When Ba2TiSnO6 (No. 225) is calculated with SevenNet-l3i5 (machine-learned potential), the volume is 13.9 Å³ per atom.
When zinc-blende ZnS (F-43m) is calculated with DFT-LDA, the volume is 18.7 Å³ per atom. In experiments on it, the volume is 20.51 Å³/atom (diffraction).
When AuInSn (No. 131) is calculated with r²SCAN, the volume is 24.4 Å³ per atom.
We ran r²SCAN on Ti5NbC3 (No. 157) and found that its volume is 13.3 Å³ per atom.
When CaBiSbF8 (No. 8) is calculated with PET-MAD-S 1.6+D3(BJ) (machine-learned potential), the volume is 14.9 Å³ per atom.
When Cd2Zn3S3Se2 (No. 44) (biaxially strained by +2% in the (010) plane) is calculated with r2SCAN+D3(BJ)-ATM, the volume is 23.3 Å³ per atom.
We ran optB88-vdW on K2RhO2F (No. 164) and found that its volume is 14.2 Å³ per atom.
We ran r²SCAN on Zr2CN (No. 194) and found that its volume is 12.9 Å³ per atom.
We ran r2SCAN+D3(BJ) on BiSbSTe2 (No. 8) (uniaxial strain ε = -1% along [010]) and found that its volume is 30.8 Å³ per atom.
We ran HSE on BaAgAuF6 (C2) and found that its volume is 18.5 Å³ per atom.
We ran SevenNet-0 (machine-learned potential) on TlBiO4 (Cmmm) (remark: doubtful: the cells may differ in a second way, such as a distortion that only some of them made, so their differences needn't come from the stated change) and found that its volume is 15.1 Å³ per atom.
When VNO2F6 (No. 65) (under 4 GPa pressure) is calculated with HSE06+D3(BJ), the volume is 11.1 Å³ per atom.